Calculated properties

crystal & symmetry & method & result & lab value \\
\hline
Zr3Fe2Si4 & C2/m & r2SCAN meta-GGA & shear modulus 94.6 GPa; Young's modulus 234 GPa; Poisson ratio 0.23; density 5.89 g/cm³; hydrostatic bulk modulus 146 GPa; universal anisotropy index 0.25 & - \\
Fe3ZnC & R-3m & r2SCAN meta-GGA & volume 11 Å³/atom & - \\
SrAl2Si2O8 & P-3c1 & r2SCAN meta-GGA & shear modulus 43.6 GPa; Young's modulus 114 GPa; Poisson ratio 0.30; density 3.04 g/cm³; hydrostatic bulk modulus 95.0 GPa; universal anisotropy index 0.28 & SrAl2Si2O8 (monoclinic feldspar, C2/c): bulk modulus 84 GPa (single crystal, single-crystal XRD in diamond-anvil cell); SrAl2Si2O8 (phase not stated): density 3.12 g/cm³ (specific gravity) \\
Ga3Sn(BO3)4 & R32 & r2SCAN shifted to the HSE06 gap & computed onset above band gap 0.48 eV; onset of direct absorption at 10 per μm 1.34 eV; direct absorption at 589 nm 0.00 per μm; efficiency of an ideal solar cell 0.5 μm thick by direct absorption 8.5 % & - \\
Sr2BiNiO6 & P2_1/c & r2SCAN+U & computed whole band gap of the insulating spin 1.48 eV & - \\
TiTa2W2Mo4 & C2/m & r2SCAN meta-GGA & unscreened plasma energy of free electrons 6.15 eV; least unscreened plasma energy over polarisations 5.33 eV; lowest plasmon 15.17 eV; plasmonic quality −ε1/ε2 at 633 nm 0.04; sunlight absorbed by an opaque piece 36 %; daylight through a 10 nm film 17 % & - \\
In2GaF6 & C2/m & r2SCAN meta-GGA & unscreened plasma energy of free electrons 3.02 eV; least unscreened plasma energy over polarisations 0.42 eV; lowest plasmon 3.03 eV; interband onset 7.29 eV; width of clear window above plasmon 4.27 eV; sunlight absorbed by an opaque piece 66 % & - \\
BaNi3Si2 & P6_3/mmc & r2SCAN meta-GGA & bulk modulus 98 GPa & - \\
La2Si & C2/m & r2SCAN meta-GGA & nearest neighbours (Si–Si) 2.44 Å; nearest neighbours (La–Si) 3.11 Å & - \\
hexagonal Al4SiC4 & - & r2SCAN meta-GGA & gap slope with pressure -0.3 meV/GPa; computed gap slope with log volume 0.06 eV; computed least direct gap slope with log volume 0.10 eV; hydrostatic bulk modulus 180 GPa & bulk modulus 182 GPa (powder, 295 K, energy-dispersive synchrotron X-ray diffraction to 6 GPa) \\
ZnPt2O6 & P-31m & r2SCAN meta-GGA & states at Fermi level with spin-orbit coupling 0.45 per eV per atom; cohesive energy with spin-orbit coupling 3.90 eV/atom & - \\
PdAu6Al & Amm2 & r2SCAN meta-GGA & field gradient Vzz (Pd) -4.17 ×10²¹ V/m²; field gradient's asymmetry (Pd) 0.05; quadrupole coupling size (Pd) 66.5 MHz; highest NQR line (Pd) 20.0 MHz; field gradient Vzz (Al) -0.63 ×10²¹ V/m²; field gradient's asymmetry (Al) 0.94 & - \\